At the r2SCAN level, Cs₂PtH₆ (Fm3̄m, No. 225) shows a net spin moment of 0.00 μ_B/atom.

According to r2SCAN+DMFT at 600 K with a fixed double counting, Ti₃Ge (I4̄, No. 82) (double counting: fixed, bands: r2scan, kelvin: 600) has a share of the density of states projected onto magnetic ions at the poorer gap edge in dynamical mean-field theory (0 if there is no gap or a wide band sets it) of 0.00 %.

According to r2SCAN, Li₃SrCuN₂ (Imma, No. 74) has a formation energy from the elements of -0.49 eV atom⁻¹.

As measured, Lu2SiO5 (C2/c) has a bulk modulus of 113 GPa (polycrystal, 295 K, impulse excitation). At the r2SCAN level, LSO (lutetium oxyorthosilicate) shows an incompressibility of 110 GPa.